Calculated properties

kesterite Cu2ZnSnSe4 (space group I-4), -2.25% uniaxial strain along [001]
functional: DFT (PBE)
lattice constant a: 5.818 Å
lattice constant c: 11.27 Å
density: 5.459 g/cm³
mean distance to the nearest neighbour: 2.465 Å
shortest distance from Sn to its first shell of neighbours: 2.617 Å
longest distance from Sn to its first shell of neighbours: 2.617 Å
experiment: unstrained Cu2ZnSnSe4 (tetragonal, I-4): density = 5.68 g/cm³; unstrained Cu2ZnSnSe4 (I-4): a = 5.682 Å (powder XRD)

HfSi2N4 (space group Imma)
functional: DFT (r2SCAN)
remark: doubtful
hole mass (harmonic mean over directions): 0.692 m_e

BN (space group P-6m2), (0001)-plane biaxial strain: -3%
functional: rev-vdW-DF2
mean electron effective mass: 0.78 m_e

CuAu-ordered AlInAs2 (space group P-4m2), +1.2% biaxial strain in the (001) plane
functional: DFT (PBEsol)
lattice constant a: 4.208 Å
lattice constant c: 5.796 Å
density: 4.719 g/cm³
mean distance to the nearest neighbour: 2.522 Å
shortest distance from As to its first shell of neighbours: 2.487 Å
longest distance from As to its first shell of neighbours: 2.626 Å

TaHfW2N4 (space group Pmm2), Pmm2 ordering, 22% unlike pairs
functional: DFT (r2SCAN)
lattice constant a: 2.925 Å
lattice constant b: 5.779 Å
lattice constant c: 5.068 Å
density: 15.18 g/cm³
mean distance to the nearest neighbour: 2.197 Å

hcp Ag
functional: SevenNet-l3i5 (machine-learned potential)
volume: 18.1 Å³/atom
experiment: volume = 17.81 Å³/atom (diffraction)

Ru2PdIrSi2 (space group P-6m2), constrained to the Ru2PdNiSi2 lattice
functional: SCAN
density of states within about 0.2 eV of the Fermi level: 0.704 states/eV per atom

BaS (space group P63/mmc), +2.4% uniaxial strain along [1-100], other dimensions held
functional: DFT (PBEsol)
remark: without LO-TO splitting
highest zone-center phonon frequency: 224 cm-1
experiment: unstrained BaS (Fm-3m): highest zone-centre phonon = 150 cm⁻¹ (infrared reflection TO mode)

InGaAlAs3 (space group Imm2), -1% uniaxial deformation along [010]
functional: HSE06@PBE
calculated smallest direct gap: 0.938 eV

RuRhCo6 (space group Pmm2), +1.8% shear strain between [010] and [001]
functional: DFT (PBEsol)
density of states within about 0.2 eV of the Fermi level: 1.134 states/eV per atom
spin polarisation near the Fermi level: -10.27 %
largest spin moment on one atom: 1.636 μB
energy relative to the unstrained cell: 1.265 meV/atom
shear stress: 2.006 GPa

BaCu2PBr (space group I4mm), (001)-plane biaxial strain: +3%
functional: DFT (PBE)
lattice constant a: 4.271 Å
lattice constant c: 14.24 Å
density: 4.798 g/cm³
mean distance to the nearest neighbour: 2.731 Å
shortest distance from P to its first shell of neighbours: 2.250 Å
longest distance from P to its first shell of neighbours: 2.250 Å

TiCo2Pd (space group P4mm)
functional: EAM (force field)
volume: 13.7 Å³/atom

SnGe7 (space group Pmm2)
functional: DFT (PBE)
formation energy: 0.02 eV/atom

Li2ScYS4 (space group C2/m), constrained to the Li2ScBiS4 lattice
functional: DFT (PBEsol)
remark: doubtful
mean electron effective mass: 0.55 m_e

HgInAl (space group F-43m)
functional: DFT (PBE)
formation energy: 0.17 eV/atom

NbWS2Se2 (space group P-6m2), at 2 GPa
functional: PBE+D3(BJ)
volume: 18.6 Å³/atom

HfNbC2 (space group Pmmn)
functional: RPBE
density of states within about 0.4 eV of the Fermi level: 0.298 states/eV per atom

Ir3Ni2Si10 (space group I4/mmm)
functional: AM05
remark: doubtful: it includes the strain energy of another functional's geometry
formation energy: -0.54 eV/atom

Ti4SeS7, free-standing 2D crystal, +1.5% uniaxial strain along the shortest lattice vector
functional: HSEsol
remark: doubtful: the cells may differ in a second way, such as a distortion that only some of them made, so their differences needn't come from the stated change
electron affinity: 5.46 eV

CsLiTa2O6 (space group Fm-3m)
functional: DFT-LDA
remark: doubtful
hole mass (harmonic mean over directions): 1.512 m_e

YIn4N5 (space group I4/m)
functional: DFT (PBEsol)
remark: doubtful
mean electronic relative permittivity: 10.02
long-wavelength refractive index (mean over directions): 3.165

Pd3Ni3GeSi2 (space group P-6)
functional: DFT-LDA
density of states within about 0.2 eV of the Fermi level: 0.262 states/eV per atom

Sr2MnAlO6 (space group P4/mmm)
functional: revPBE
net magnetic moment: 0.23 μB/atom

Ba3Si6N4O9 (space group P3), (0001)-plane biaxial strain: -3%
functional: DFT (PBEsol)
volume: 13.7 Å³/atom